First-principles data

Compound & Symmetry & Case & Theory & Volume [Å³/atom] & observed \\
\hline
Re2MoO9 & P4/mmm & -2% uniaxial strain along [110] & MACE-MPA-0 (machine-learned potential) & 13.8 & - \\
RuIr2VO8 & Cmm2 & - & PBEsol & 10.3 & - \\
SnO$_{2}$ & P3$_{1}$21 & - & MACE-MPA-0 (machine-learned potential) & 19.4 & SnO2 (P42/mnm): volume 11.92 Å³/atom (diffraction) \\
alpha-CdSO4 & Pmn21 & -1.5% uniaxial strain along [001] & MACE-MPA-0 (machine-learned potential) & 12.7 & unstrained CdSO4 (Pmn21): volume 12.12 Å³/atom (diffraction) \\
L12 Fe$_{3}$Pt & Pm$\bar{3}$m & -2% strain applied along the [001] axis & PBEsol & 12.3 & unstrained Fe3Pt (Pm-3m): volume 12.97 Å³/atom (diffraction) \\
AgLaO$_{2}$ & R$\bar{3}$m & - & PET-OMat-S (machine-learned potential) & 19.7 & - \\
SiC$_{7}$ & P$\bar{4}$3m & biaxially strained by +0.8% in the (001) plane & PBEsol & 6.9 & - \\
vacancy-ordered double perovskite Cs$_{2}$SnCl$_{6}$ & Fm$\bar{3}$m & - & SCAN & 31.0 & volume 30.77 Å³/atom (diffraction) \\
HfZrCN & P4/mmm & under 4.5 GPa & r2SCAN & 12.1 & - \\
Sr$_{2}$HfZrO$_{6}$ & P4/mmm & - & LDA & 13.6 & - \\
Lu$_{2}$PCl$_{2}$Br & P2/m & - & PBE+D3(BJ) & 30.2 & - \\
K$_{2}$In$_{2}$IClBr$_{2}$ & P4mm & - & PBE & 35.7 & - \\
Ti3Co3Ge2Si & P-6 & at 12 GPa & optB88-vdW & 12.8 & - \\
VNbO$_{4}$ & P$\bar{4}$2$_{1}$m & ferromagnetic & PBEsol & 10.8 & - \\
Al$_{3}$NPSb & Cm & +1.5% strain applied along the [100] axis & PBEsol & 18.5 & - \\
Pt$_{3}$Co$_{2}$Al$_{5}$ & C2/m & - & PET-OMat-S (machine-learned potential) & 13.6 & - \\
TiTaRu$_{2}$ & P4/mmm & biaxially strained by -2% in the (110) plane & PBEsol & 14.5 & - \\
ZnPtF6 & R-3m & - & SevenNet-0 (machine-learned potential) & 19.6 & ZnPtF6 (R-3): volume 12.37 Å³/atom (diffraction) \\
VTaO$_{4}$ & Cmmm & - & MACE-MPA-0 (machine-learned potential) & 11.6 & - \\
Ru$_{2}$AsS & Pmm2 & - & PBEsol & 15.2 & - \\
K$_{3}$As$_{5}$O$_{9}$ & P31m & - & r2SCAN & 19.8 & - \\
La$_{2}$ScAlO$_{6}$ & P4/mmm & under 1.5 GPa & MACE-MPA-0 (machine-learned potential) & 12.2 & - \\
Cu$_{2}$ZrP$_{2}$ & P$\bar{3}$m1 & - & PET-OMAD-S (machine-learned potential) & 15.0 & - \\
Al4AsSb3 & Cmmm & at 6 GPa & PBEsol & 19.1 & - \\